Simulation summary

Formula  Symmetry  Case  Theory  V/N [Å^3/atom]  measured
RbAlSe2O8  P-3m1  at 12 GPa  PBEsol  12.8  -
Ca-Au compound CaAu2  P6/mmm, hexagonal  -  r2SCAN  22.6  CaAu2 (Imma): volume = 21.88 Å³/atom (diffraction)
lithium strontium silver oxide (LiSr2AgO4)  P4/mmm, tetragonal  -  vdW-DF2  15.0  -
IrTeBr  C2/m, monoclinic  -  PET-OMat-S+D3(BJ) (machine-learned potential)  24.2  -
Fe-Ga-Tl compound Fe3GaTl2  P4/mmm, tetragonal  -  PBEsol  15.4  -
Rh-Co compound RhCo7  Fm-3m, cubic  -  PBEsol  10.9  -
Sc3HfCo4  Pmmm  +0.75% biaxial strain in the (001) plane  PBEsol  14.8  -
Al7InAs7P  Cm, monoclinic  at 6 GPa  PBEsol  21.6  -
cesium lutetium fluoride (Cs3LuF6)  Fm-3m, cubic  -  r2SCAN  23.9  -
Li-Sc-Ir compound LiSc4Ir2  R-3m, rhombohedral  -  LDA  17.9  -
CsICl6  R-3, rhombohedral  -3% biaxial strain in the (0001) plane  PBEsol  28.6  -
Ga2AlN3  Cm  Cm order with 50% unlike pairs  LDA  10.9  -
rhombohedral double perovskite BiBa2SbO6  -  -  HSE06  15.6  volume = 15.66 Å³/atom (diffraction)
AlGa3AsSb3  R3m, rhombohedral  -  SevenNet-l3i5 (machine-learned potential)  28.1  -
La-In compound LaIn2  P6/mmm, hexagonal  -  MACE-MPA-0 (machine-learned potential)  28.5  -
magnesium silver manganese oxide (MgAg2MnO4)  P2/m, monoclinic  -  MACE-MPA-0 (machine-learned potential)  12.4  -
In2Ga2PAsSb2  Amm2  -  MS1  28.1  -
L10 RhTi  -  +1% biaxial strain in the (001) plane  CHGNet 0.3.0 (machine-learned potential)  15.1  unstrained RhTi (P4/mmm): volume = 14.60 Å³/atom (diffraction)
CI2Se4  Pna2_1, orthorhombic  at 4 GPa  r²SCAN+rVV10  25.2  -
tin magnesium selenide (SnMgSe2)  Pmmn, orthorhombic  -  rev-vdW-DF2  28.3  -
C6FI2N3O6  C2, monoclinic  at 1 GPa  PET-OMat-S+D3(BJ) (machine-learned potential)  14.4  -
Fe-Co-Pd-Ni compound Fe4CoPd2Ni  P4/mmm, tetragonal  -  MACE-MPA-0 (machine-learned potential)  12.8  -
Cu3Au-type InNi3  -  -  PET-OMat-S (machine-learned potential)  13.0  -
InAl2As3  Cm  Cm order  MACE-MPA-0+D3(BJ) (machine-learned potential)  24.5  -